1. LiBiBr$_{4}$, 2D sheet, biaxially strained in plane by -0.5%: GGA-PBE calculated direct gap E$_{g}$,dir 2.694 eV
2. tetragonal BaPbTiSnO$_{6}$ (space group I$\bar{4}$): GGA-PBEsol calculated band gap 2.92 eV
3. tetragonal CaC$_{2}$ (calcium dicarbide) (space group I4/mmm): GGA-PBEsol (remark: without LO-TO splitting) ω$_{max}$(Γ) 1865 cm⁻¹; vs experimental value: highest zone-centre phonon 1860 cm⁻¹ (powder)
4. Zn5S2Se2Te (space group I-4m2): PET-MAD-S 1.6 (machine-learned potential) lowest Γ-point phonon frequency excluding acoustic modes (imaginary reported as negative) 52.61 cm⁻¹
5. BaCaIrO4 (space group I4mm): GGA-PBEsol ρ$_{calc}$ 7.475 g/cm^3, mean nearest-neighbor separation 2.117 Å, cell length a 3.911 Å, unit cell dimension c 12.60 Å, average Ca-site bond length (9 nearest neighbors) 2.616 Å
6. orthorhombic Cr$_{2}$S$_{2}$O$_{9}$ (space group Fdd2): PBE+U highest spin moment of any atom 1.250 Bohr magnetons
7. monoclinic FeTi$_{2}$S$_{2}$Se$_{2}$ (space group C2/m), at a pressure of 20 GPa: RPBE density of states within about 0.2 eV of the Fermi energy 0.411 states/eV per atom
8. La2YLuO6 (space group P21/c), +2% biaxial strain in the (001) plane: GGA-PBE distance from O to its farthest first-shell neighbor 2.571 Å, strain along the (001) plane normal -1.919 %